Relaxed structures from a DFT study of Pd on Nb's site in LiNbO3 (R3c)

They can include metastable forms and reference structures, such as a clean host or a free molecule. Learned potentials proposed many of the starting structures, and made any amorphous part.

A periodic cell (16 Li, 15 Nb, 48 O and 1 Pd atoms, charge +6, net moment 3 μB), relaxed in DD-RSH-CAM with forces of up to 0.17 eV/Å left:
80
Lattice="-5.1376 -8.8986 0 -10.2753 0 0 -5.1376 -2.9662 -9.2559" pbc="T T T"
Li -12.634 -7.39 -9.246
Li -10.271 -3.013 -9.206
Nb -15.064 -5.947 -8.868
Nb -13.01 -10.21 -8.687
Nb -10.242 -5.924 -8.578
Nb -18.003 -10.343 -8.523
O -14.483 -4.341 -7.986
O -6.795 -3.033 -7.812
O -9.476 -10.561 -7.736
O -14.465 -10.639 -7.63
O -12.21 -8.995 -7.568
O -17.445 -8.809 -7.608
O -14.37 -7.164 -7.644
O -9.096 -7.092 -7.611
O -11.811 -6.307 -7.643
O -9.823 -4.378 -7.643
O -11.931 -2.718 -7.578
Li -10.308 -8.78 -7.158
Li -12.645 -4.587 -7.094
O -6.31 -5.654 -7.008
Li -15.439 -8.825 -6.925
Li -8.128 -4.39 -6.878
Pd -5.149 -3.161 -6.886
Nb -12.852 -7.455 -6.191
Nb -10.368 -2.908 -6.213
Nb -7.777 -7.518 -6.095
O -6.03 -4.799 -6.108
O -8.7 -3.298 -5.368
O -16.045 -10.333 -5.283
O -13.876 -8.717 -5.326
O -11.187 -7.753 -5.305
O -16.396 -7.669 -5.297
O -13.394 -5.886 -5.326
O -8.357 -5.914 -5.283
O -11.448 -4.196 -5.338
O -8.764 -8.776 -5.226
Li -10.344 -5.913 -5.237
O -4.087 -2.721 -5.247
O -5.17 -2.116 -5.155
Li -7.985 -1.578 -4.574
Li -15.325 -6.071 -4.506
Li -7.576 -10.275 -4.388
Nb -15.407 -8.88 -3.89
Nb -12.77 -4.588 -3.802
Nb -7.938 -4.489 -3.798
Nb -10.163 -8.696 -3.75
O -7.106 -2.934 -3.192
O -11.865 -9.144 -3.082
O -6.745 -5.692 -3.052
O -4.221 -4.69 -3.13
O -12.307 -2.958 -3.056
O -6.719 -9.169 -2.96
O -14.819 -7.363 -3.006
O -9.249 -1.283 -3.013
O -9.474 -4.576 -2.866
O -4.11 -1.198 -2.938
O -9.578 -7.29 -2.828
O -11.868 -5.836 -2.847
Li -10.379 -2.817 -2.602
Li -7.563 -7.425 -2.369
Li -5.144 -3.009 -2.41
Li -12.963 -7.441 -2.276
Nb -7.559 -1.387 -1.734
Nb -5.17 -5.911 -1.616
Nb -10.385 -5.883 -1.482
Nb -2.588 -1.481 -1.538
O -13.359 -8.853 -0.797
O -6.223 -7.189 -0.758
O -8.56 -2.889 -0.786
O -13.835 -6.189 -0.7
O -5.707 -4.393 -0.712
O -3.537 -2.794 -0.665
O -11.191 -1.753 -0.675
O -6.053 -1.734 -0.746
Li -15.344 -8.859 -0.573
O -8.312 -8.861 -0.646
O -11.269 -7.198 -0.574
O -8.685 -6.014 -0.598
O -10.995 -4.399 -0.519
Li -2.712 -4.519 -0.053

A periodic cell (16 Li, 16 Nb and 48 O atoms), relaxed in DD-RSH-CAM with forces of up to 0.12 eV/Å left:
80
Lattice="-5.1376 -8.8986 0 -10.2753 0 0 -5.1376 -2.9662 -9.2559" pbc="T T T"
Li -5.137 -2.964 -9.248
Nb -17.986 -10.38 -8.532
Nb -12.84 -10.387 -8.533
Nb -15.407 -5.927 -8.533
Nb -10.273 -5.931 -8.534
O -14.468 -10.623 -7.662
O -9.335 -10.608 -7.659
O -17.372 -8.862 -7.658
O -12.234 -8.875 -7.656
O -14.399 -7.224 -7.658
O -9.262 -7.219 -7.657
O -11.894 -6.175 -7.66
O -6.75 -6.168 -7.66
O -14.787 -4.416 -7.655
O -9.668 -4.415 -7.656
O -11.841 -2.768 -7.657
O -6.703 -2.785 -7.656
Li -15.41 -8.901 -6.945
Li -10.266 -8.903 -6.948
Li -12.847 -4.456 -6.948
Li -7.705 -4.444 -6.949
Nb -12.85 -7.418 -6.224
Nb -7.703 -7.417 -6.224
Nb -10.277 -2.96 -6.224
Nb -5.139 -2.965 -6.212
O -8.309 -5.894 -5.351
O -11.299 -4.251 -5.352
O -10.89 -10.352 -5.339
O -16.025 -10.344 -5.349
O -13.86 -8.708 -5.349
O -8.715 -8.705 -5.346
O -11.228 -7.658 -5.343
O -16.362 -7.649 -5.34
O -13.458 -5.904 -5.344
O -6.147 -4.257 -5.34
O -13.799 -3.195 -5.331
O -8.663 -3.194 -5.337
Li -7.703 -10.363 -4.626
Li -15.4 -5.941 -4.625
Li -10.274 -5.93 -4.638
Li -7.721 -1.487 -4.626
Nb -15.411 -8.898 -3.907
Nb -10.274 -8.896 -3.906
Nb -7.706 -4.451 -3.906
Nb -12.839 -4.449 -3.907
O -11.891 -9.136 -3.025
O -6.758 -9.148 -3.036
O -14.811 -7.378 -3.032
O -9.66 -7.384 -3.028
O -11.836 -5.742 -3.03
O -6.701 -5.736 -3.023
O -9.329 -4.684 -3.032
O -4.189 -4.689 -3.03
O -12.234 -2.939 -3.022
O -7.097 -2.934 -3.026
O -9.257 -1.285 -3.032
O -4.127 -1.288 -3.027
Li -12.818 -7.401 -2.293
Li -7.732 -7.404 -2.292
Li -10.269 -2.995 -2.294
Li -5.133 -2.969 -2.322
Nb -10.277 -5.931 -1.591
Nb -5.141 -5.931 -1.593
Nb -7.706 -1.481 -1.593
Nb -2.569 -1.484 -1.593
O -13.454 -8.861 -0.715
O -8.318 -8.864 -0.72
O -11.292 -7.22 -0.724
O -6.155 -7.223 -0.716
O -13.796 -6.165 -0.712
O -8.66 -6.169 -0.716
O -10.883 -4.415 -0.723
O -5.75 -4.415 -0.717
O -8.72 -2.773 -0.72
O -3.582 -2.774 -0.718
O -11.225 -1.719 -0.707
O -6.09 -1.715 -0.709
Li -10.276 -8.894 -0.001
Li -7.705 -4.45 0
Li -12.841 -4.448 0.001

A periodic cell (16 Li, 15 Nb, 48 O and 1 Pd atoms, charge -5), relaxed in HSE06 with forces of up to 0.10 eV/Å left:
80
Lattice="-5.1376 -8.8986 0 -10.2753 0 0 -5.1376 -2.9662 -9.2559" pbc="T T T"
Li -5.138 -2.966 -8.894
Nb -17.949 -10.352 -8.579
Nb -12.887 -10.362 -8.581
Nb -15.41 -5.98 -8.578
Nb -10.272 -5.93 -8.54
O -9.301 -10.436 -7.851
O -6.858 -2.826 -7.854
O -14.678 -4.521 -7.842
O -14.528 -10.573 -7.675
O -17.3 -8.835 -7.668
O -14.416 -7.298 -7.663
O -9.283 -7.248 -7.672
O -11.915 -6.143 -7.675
O -9.629 -4.414 -7.672
O -11.821 -2.809 -7.653
O -12.209 -8.839 -7.649
O -6.802 -6.155 -7.649
Li -15.411 -8.904 -6.959
Li -10.367 -9.19 -6.889
Li -7.433 -4.39 -6.907
Li -13.034 -4.241 -6.903
Nb -12.822 -7.39 -6.236
Nb -7.74 -7.402 -6.236
Nb -10.274 -2.997 -6.233
Pd -5.117 -3.008 -6.138
O -8.693 -8.752 -5.359
O -13.512 -5.892 -5.359
O -8.63 -3.148 -5.357
O -16.03 -10.347 -5.341
O -11.069 -10.04 -5.263
O -13.85 -8.711 -5.339
O -16.365 -7.637 -5.326
O -11.232 -7.5 -5.318
O -8.455 -5.975 -5.323
O -6.344 -4.584 -5.277
O -11.147 -4.339 -5.328
O -13.386 -3.177 -5.266
Li -7.714 -10.351 -4.667
Li -15.393 -5.918 -4.666
Li -7.709 -1.504 -4.675
Li -10.274 -5.939 -4.536
Nb -10.345 -8.99 -3.973
Nb -7.601 -4.462 -3.976
Nb -12.882 -4.342 -3.973
Nb -15.409 -8.894 -3.926
O -9.621 -7.35 -3.056
O -11.821 -5.783 -3.058
O -9.374 -4.663 -3.054
O -6.77 -9.112 -3.046
O -14.768 -7.384 -3.039
O -4.258 -4.654 -3.049
O -7.042 -2.886 -3.036
O -4.123 -1.361 -3.037
O -9.286 -1.313 -3.037
O -11.927 -9.056 -2.923
O -6.738 -5.795 -2.925
O -12.158 -2.944 -2.911
Li -5.138 -2.97 -2.392
Li -12.784 -7.352 -2.295
Li -7.788 -7.391 -2.301
Li -10.25 -3.047 -2.298
Nb -10.276 -5.929 -1.765
Nb -5.147 -5.92 -1.61
Nb -7.699 -1.483 -1.614
Nb -2.573 -1.492 -1.609
O -8.408 -8.85 -0.799
O -11.29 -7.235 -0.769
O -13.746 -6.091 -0.789
O -8.642 -6.144 -0.764
O -10.901 -4.406 -0.762
O -8.685 -2.838 -0.779
O -13.473 -8.886 -0.712
O -6.121 -7.228 -0.722
O -5.778 -4.4 -0.704
O -3.58 -2.801 -0.702
O -11.241 -1.683 -0.704
O -6.066 -1.698 -0.699
Li -10.304 -8.855 -0.031
Li -7.725 -4.485 -0.025
Li -12.798 -4.448 -0.024

A periodic cell (16 Li, 15 Nb, 48 O and 1 Pd atoms, charge -5), relaxed in DD-RSH-CAM:
80
Lattice="-5.1376 -8.8986 0 -10.2753 0 0 -5.1376 -2.9662 -9.2559" pbc="T T T"
Li -5.144 -2.97 -8.756
Nb -12.896 -10.36 -8.573
Nb -17.94 -10.344 -8.577
Nb -15.405 -5.991 -8.577
Nb -10.272 -5.93 -8.565
O -9.287 -10.446 -7.878
O -14.676 -4.536 -7.877
O -6.86 -2.812 -7.868
O -14.52 -10.58 -7.684
O -17.313 -8.831 -7.687
O -14.406 -7.288 -7.681
O -9.241 -7.202 -7.694
O -11.893 -6.201 -7.696
O -9.693 -4.399 -7.695
O -12.228 -8.859 -7.64
O -6.767 -6.161 -7.642
O -11.83 -2.776 -7.642
Li -15.413 -8.901 -6.992
Li -10.376 -9.3 -6.872
Li -7.323 -4.34 -6.884
Li -13.131 -4.171 -6.875
Nb -12.801 -7.372 -6.236
Nb -7.764 -7.394 -6.235
Nb -10.27 -3.022 -6.234
Pd -5.118 -3.002 -5.951
O -8.72 -8.746 -5.385
O -13.491 -5.872 -5.382
O -8.624 -3.176 -5.377
O -15.991 -10.361 -5.347
O -13.859 -8.668 -5.347
O -16.398 -7.666 -5.339
O -11.249 -7.465 -5.297
O -8.473 -6.008 -5.304
O -6.365 -4.662 -5.251
O -11.113 -4.336 -5.307
O -11.126 -9.974 -5.246
O -13.321 -3.164 -5.244
Li -7.725 -10.348 -4.698
Li -15.383 -5.915 -4.689
Li -7.715 -1.513 -4.706
Li -10.275 -5.936 -4.529
Nb -10.343 -8.986 -3.961
Nb -15.411 -8.895 -3.961
Nb -7.603 -4.458 -3.962
Nb -12.885 -4.346 -3.958
O -6.752 -9.162 -3.064
O -14.829 -7.371 -3.063
O -9.641 -7.348 -3.052
O -11.816 -5.77 -3.051
O -9.366 -4.682 -3.051
O -4.247 -4.658 -3.059
O -7.048 -2.894 -3.055
O -9.249 -1.268 -3.059
O -4.123 -1.347 -3.055
O -11.891 -9.058 -2.889
O -6.761 -5.763 -2.886
O -12.174 -2.975 -2.879
Li -5.137 -2.968 -2.419
Li -7.817 -7.376 -2.282
Li -12.756 -7.341 -2.278
Li -10.252 -3.079 -2.28
Nb -10.276 -5.932 -1.761
Nb -5.147 -5.939 -1.614
Nb -7.713 -1.475 -1.616
Nb -2.559 -1.48 -1.614
O -8.382 -8.835 -0.821
O -11.285 -7.225 -0.767
O -8.655 -6.155 -0.761
O -13.74 -6.121 -0.819
O -10.89 -4.416 -0.763
O -8.712 -2.837 -0.821
O -13.439 -8.893 -0.711
O -6.129 -7.196 -0.713
O -5.736 -4.408 -0.713
O -3.596 -2.761 -0.714
O -11.263 -1.706 -0.701
O -6.094 -1.731 -0.708
Li -10.303 -8.85 -0.049
Li -12.791 -4.451 -0.046
Li -7.73 -4.491 -0.047

A periodic cell (16 Li, 15 Nb, 48 O and 1 Pd atoms, charge -2, atomic moments summing to 1 μB), relaxed in r2SCAN with forces of up to 0.34 eV/Å left:
80
Lattice="-5.1376 -8.8986 0 -10.2753 0 0 -5.1376 -2.9662 -9.2559" pbc="T T T"
Li -5.174 -2.961 -9.143
Nb -12.889 -10.361 -8.576
Nb -15.415 -5.944 -8.551
Nb -17.973 -10.377 -8.55
Nb -10.274 -5.932 -8.535
O -6.835 -2.87 -7.772
O -14.569 -10.544 -7.686
O -17.288 -8.832 -7.669
O -12.167 -8.833 -7.676
O -14.419 -7.309 -7.669
O -9.3 -7.305 -7.652
O -11.953 -6.089 -7.657
O -6.821 -6.121 -7.681
O -9.574 -4.398 -7.662
O -11.848 -2.851 -7.676
O -9.365 -10.543 -7.646
O -14.743 -4.421 -7.629
Li -10.319 -8.981 -6.894
Li -15.416 -8.897 -6.942
Li -12.903 -4.382 -6.881
Li -7.619 -4.426 -6.905
Pd -5.148 -2.955 -6.381
Nb -12.836 -7.414 -6.233
Nb -7.716 -7.418 -6.227
Nb -10.265 -2.975 -6.227
O -13.833 -8.786 -5.355
O -16.3 -7.589 -5.351
O -11.166 -7.595 -5.36
O -8.396 -5.888 -5.357
O -11.205 -4.354 -5.353
O -16.094 -10.325 -5.346
O -10.964 -10.294 -5.326
O -8.665 -8.789 -5.34
O -13.534 -5.903 -5.333
O -6.166 -4.336 -5.335
O -13.565 -3.17 -5.313
O -8.598 -3.112 -5.344
Li -5.137 -5.884 -4.671
Li -7.677 -1.496 -4.663
Li -10.269 -5.948 -4.573
Li -12.849 -1.499 -4.643
Nb -10.309 -9 -3.966
Nb -12.895 -4.351 -3.966
Nb -7.604 -4.426 -3.967
Nb -15.406 -8.896 -3.919
O -9.61 -7.394 -3.072
O -11.822 -5.798 -3.07
O -9.339 -4.634 -3.069
O -11.971 -9.068 -3.017
O -6.806 -9.066 -3.036
O -14.713 -7.369 -3.027
O -6.701 -5.832 -3.03
O -4.25 -4.625 -3.014
O -12.12 -2.902 -2.979
O -7.011 -2.899 -3.005
O -9.29 -1.365 -3.027
O -4.135 -1.391 -3.026
Li -12.807 -7.364 -2.323
Li -7.766 -7.405 -2.321
Li -10.246 -3.019 -2.307
Li -5.134 -2.971 -2.293
Nb -10.3 -5.932 -1.714
Nb -5.15 -5.936 -1.608
Nb -7.711 -1.463 -1.6
Nb -2.556 -1.487 -1.599
O -8.426 -8.842 -0.766
O -8.608 -6.127 -0.782
O -13.555 -8.849 -0.698
O -11.292 -7.282 -0.749
O -6.122 -7.298 -0.725
O -13.748 -6.11 -0.707
O -10.932 -4.388 -0.737
O -5.828 -4.392 -0.714
O -8.689 -2.837 -0.712
O -3.558 -2.846 -0.711
O -6.034 -1.655 -0.71
O -11.164 -1.642 -0.701
Li -10.294 -8.864 -0.012
Li -12.816 -4.459 -0.013
Li -7.738 -4.478 -0.018
